Simulation summary

formula & space group & case & method & remark & result & measured \\
\hline
α-ZrSi & - & - & DFT (PBE) & - & N(E) within ~0.4 eV of E$_{F}$ 0.311 states/eV per atom & - \\
Ni$_{3}$Sn$_{3}$Sb & Cm & - & PET-OMat-S (machine-learned potential) & - & cell volume per atom 18.3 A^3/atom & - \\
parascandolaite (KMgF$_{3}$) & - & ε$_{biax}$ = +1% in the (110) plane & RPBE & - & cell volume per atom 14.3 A^3/atom & unstrained KMgF3 (Pm-3m): volume 12.70 Å³/atom (diffraction) \\
wurtzite AlP & - & - & HSE06@PBE & - & theoretical energy gap 2.68 eV & AlP (F-43m): band gap 2.45 eV (300 K, indirect) \\
ZrWMo$_{2}$N$_{4}$ & P$\bar{3}$m1 & ε$_{biax}$ = +2.4% in the (0001) plane & DFT (PBE) & - & cell volume per atom 11.0 A^3/atom & - \\
Ga$_{2}$AlAs$_{3}$ & P3m1 & +2.4% biaxial strain in (0001), no Poisson relaxation & PET-OMAD-S+D3(BJ) (machine-learned potential) & - & lowest zone-center optical phonon frequency (negative if imaginary) 53.53 cm-1 & - \\
ordered NbS$_{1.5}$Se$_{0.5}$ & P3m1 & - & WC & - & N(E) within ~0.2 eV of E$_{F}$ 0.881 states/eV per atom & - \\
PbF$_{4}$ & - & 2D sheet & DFT (PBE) & - & average electron effective mass 1.05 m₀ & - \\
Ni$_{4}$AgCuSn$_{2}$ & R3m & - & DFT (PBEsol) & - & cell volume per atom 13.6 A^3/atom & - \\
Sr$_{2}$ZrRuO$_{6}$ & I4/m & - & DFT (PBEsol) & - & unit-cell parameter a 5.636 Å; c 8.075 Å; density ρ 6.002 g/cm³; average nearest-neighbor distance 2.111 Å; shortest Zr–neighbor distance in the first coordination shell 2.064 Å; distance from zirconium to the furthest atom in its first coordination sphere 2.066 Å & - \\
InAl3P2As2 & Pmm2 & +1.6% uniaxial strain along [100] & DFT (r2SCAN) & - & cell volume per atom 23.0 A^3/atom & - \\
Sn$_{3}$S$_{2}$Se & P$\bar{3}$m1 & - & PET-OMAD-S (machine-learned potential) & without LO-TO splitting & highest-frequency Γ mode without LO–TO splitting 209 cm-1 & - \\
Ni$_{3}$Si$_{5}$Sb & P3m1 & using the Ni$_{3}$Si$_{5}$As cell parameters & DFT (PBEsol) & - & N(E) within ~0.2 eV of E$_{F}$ 0.258 states/eV per atom & - \\
DyVC$_{4}$ & Pbam & - & DFT (PBE) & - & cell volume per atom 9.5 A^3/atom & - \\
Li$_{4}$SrSe$_{2}$Br$_{2}$ & P4/mmm & using the Li$_{4}$SrSe$_{2}$I$_{2}$ cell parameters & DFT (PBEsol) & - & average nearest-neighbor distance 2.689 Å; mean first-shell distance at the Br site 3.061 Å & - \\
ordered CdS$_{0.8}$Se$_{0.2}$ & R3m & - & DFT (PBEsol) & - & density ρ 5.016 g/cm³; average nearest-neighbor distance 2.536 Å; unit-cell parameter a 4.161 Å; c 50.95 Å; ⟨d$_{NN}$⟩ (Cd site, 4-fold coordination) 2.549 Å & - \\